Simulation summary

Crystal  Space group  Functional  Mean atomic volume [Å³ per atom]  measured
CdGeSe₃  R3m, no. 160  rVV10  23.7  -
ZrSe3  P21/m  r2SCAN+D3(BJ)  24.0  volume = 23.74 Å³/atom (diffraction)
Cu3Au-type Cu₃Pd  -  EAM (force field)  12.7  volume = 12.56 Å³/atom (diffraction)
AlIn₃N₄  Pm, no. 6  GFN1-xTB (tight binding)  16.0  -
Mo6C5  C2/m  DFT (r2SCAN)  11.4  -
CNSc₂  P4/mmm, no. 123  PET-MAD-S 1.6 (machine-learned potential)  12.0  -
AlInO₃  R3c, no. 161  SevenNet-0 (machine-learned potential)  10.6  -
α-GeTe  R3m  DFT (PBE)  28.1  GeTe (Fm-3m): volume = 27.27 Å³/atom (diffraction)
C₂Si₂Sn  Cm, no. 8  DFT (r2SCAN)  14.4  -
Ba₄Ge₃Si₅  C2, no. 5  DFT (PBEsol)  25.8  -
InSe  R3m, no. 160  MACE-MPA-0+D3(BJ) (machine-learned potential)  30.2  -
GeMg₂N₄Sn  Pc, no. 7  PET-OMat-S+D3(BJ) (machine-learned potential)  12.9  -